Simulation summary

rev-vdW-DF2 run on WNbS4 (P-6m2) finished: c33 = 58.29 GPa, c44 = 11.88 GPa, Hill-averaged Poisson ratio = 0.251
DFT-PBEsol run on Mn2Fe2Ni3 (R3m), under 10 GPa pressure finished: ΔV/V = -4.173 %
DD-PBE0 run on C7H5P (Pc), constrained to the C7H5As lattice finished: calculated lowest direct bandgap = 5.558 eV
HSE06+D3(BJ) run on Zr2VS4Te2 (Cm), +4.5% shear strain between [010] and [001] finished: calculated energy gap = 0.00 eV
DFT-PBEsol run on TaPt2 (Fd-3m), constrained to the TaCo2 lattice finished: Hill-averaged Poisson ratio = 0.330, polycrystalline longitudinal elastic wave velocity v_l = 7.334 km s⁻¹, polycrystalline transverse sound velocity = 3.694 km s⁻¹, Debye temperature from elastic constants = 535.8 K
DFT-HSE06 run on Y4Sb3S (Pmm2), constrained to the Y4Sb3Se lattice finished: density of states within about 0.2 eV of the Fermi energy = 0.258 states/eV per atom
HLE17 run on monoclinic ZrO2 (P21/c), under +6.75% shear between [100] and [010] finished: calculated energy gap = 4.01 eV; vs experiment: unstrained ZrO2 (P21/c): band gap 5.5 eV
DFT-r2SCAN run on Ba4CuPdSi6 (Fmm2) finished: ΔH_f = -0.57 eV per atom
DFT (LDA) run on SbP3 (R3) finished: ΔH_f = 0.08 eV per atom
DFT-PBEsol run on epsilon-Cu3Sn (Pmmn), +2.4% uniaxial strain parallel to [010] finished: volume per atom = 14.0 Å3/atom; vs experiment: unstrained Cu3Sn (Pmmn): volume 14.05 Å³/atom (diffraction)
AM05 run on RbKZnTe (F-43m) finished: volume per atom = 34.7 Å3/atom
DFT-r2SCAN run on KAuF4 (P4/mmm) finished: volume per atom = 19.1 Å3/atom; vs experiment: KAuF4 (I4/mcm): volume 17.01 Å³/atom (diffraction)
r2SCAN+D3(BJ) run on Br (Cmce), under 4 GPa pressure finished: volume per atom = 26.1 Å3/atom; vs experiment: Br (Cmce) at ambient pressure: volume 32.99 Å³/atom (170 K, diffraction)
rVV10 run on VSn3SSe7 (P3m1) finished: calculated energy gap = 0.00 eV
MACE-MPA-0 (machine-learned potential) run on Y2Au3Si (Pmm2), +1% biaxial strain parallel to (100) finished: total energy per atom referenced to zero strain = 2.653 meV atom⁻¹, average in-plane stress (σ_xx + σ_yy)/2 (tensile > 0) = 1.979 GPa
DFT-r2SCAN run on Y4GeBiSe2 (Imma), -3% biaxial strain parallel to (001) finished: a = 8.157 Å, cell length b = 8.188 Å, c-axis lattice parameter = 12.05 Å, theoretical density = 6.563 g cm⁻³, avg. NN distance r_NN = 2.865 Å, shortest bond length from Y to its first coordination sphere = 2.830 Å
DFT-r2SCAN run on CaLaCo4Ge4 (P4/mmm) finished: ΔH_f = -0.46 eV per atom
PET-OMAD-S+D3(BJ) (machine-learned potential) run on Zr4IrRh3As4 (P-43m) finished: ΔH_f = -0.98 eV per atom
HSE12s run on Mg2Sc2O5 (P63/mmc) finished: calculated energy gap = 4.83 eV
PBEsol+DMFT run on Mn4OsGe (Cmmm) finished: maximum PM-phase persistent d-shell moment = 1.425 Bohr magnetons, largest instantaneous d-shell moment m_inst = 2.438 Bohr magnetons, effective mass enhancement = 2.377
MACE-MPA-0 (machine-learned potential) run on Hf2AlO5 (Cmcm) finished: lowest zone-centre optic mode frequency (negative when imaginary) = 58.89 1/cm
DFT-r2SCAN run on PdCo2Sn4 (C2/m), +1.6% biaxial strain in the (100) plane, other dimensions held finished: avg. NN distance r_NN = 2.652 Å, shortest bond length from Sn to its first coordination sphere = 2.637 Å, longest Sn–X distance (X = first-shell neighbor) = 3.275 Å
DFT (LDA) run on BaB6 (Pm-3m) finished: ΔH_f = -0.44 eV per atom; vs experiment: formation enthalpy -0.493 eV/atom (298 K)
DFT-r2SCAN run on Ag2HfTeO6 (Fm-3m) finished: conduction-band effective mass = 0.32 mₑ
DFT-HSE06 run on HfFe5 (F-43m) finished: density of states within about 0.2 eV of the Fermi energy = 0.198 states/eV per atom, spin polarization around the Fermi energy = 40.21 %, largest atomic spin magnetic moment = 3.124 Bohr magnetons
PET-OMat-S (machine-learned potential) run on PdPt2Ni4 (C2/m) finished: Hill shear modulus = 66.27 GPa, Hill Young's modulus E_H = 179.2 GPa, Hill-averaged Poisson ratio = 0.352, polycrystalline longitudinal elastic wave velocity v_l = 4.652 km s⁻¹, polycrystalline transverse sound velocity = 2.224 km s⁻¹, Debye temperature from elastic constants = 317.1 K
r2SCAN+D3(BJ) run on CO2 (P42/mnm) (remark: doubtful: two programs disagree under rVV10) finished: volume per atom = 14.0 Å3/atom; vs experiment: CO2 (Pa-3): volume 14.82 Å³/atom (150 K, diffraction)
MACE-MPA-0 (machine-learned potential) run on YIr2In (P63/mmc) finished: bulk modulus = 130 GPa
DFT-HSE06 run on Ga2Al4N3As3 (P3m1) finished: calculated energy gap = 0.00 eV
HLE16 run on C4H11NO2Te (Pmn21) finished: calculated energy gap = 3.08 eV
rev-vdW-DF2 run on ordered Ge0.25Sn0.75S1.5Te0.5 (P3m1) finished: ΔH_f = -0.32 eV per atom
DFT-PBEsol run on Al (Im-3m), at 5 GPa finished: calculated energy gap = 0.00 eV; vs experiment: Al (Fm-3m) at ambient pressure: band gap 0 eV (a metal, no gap)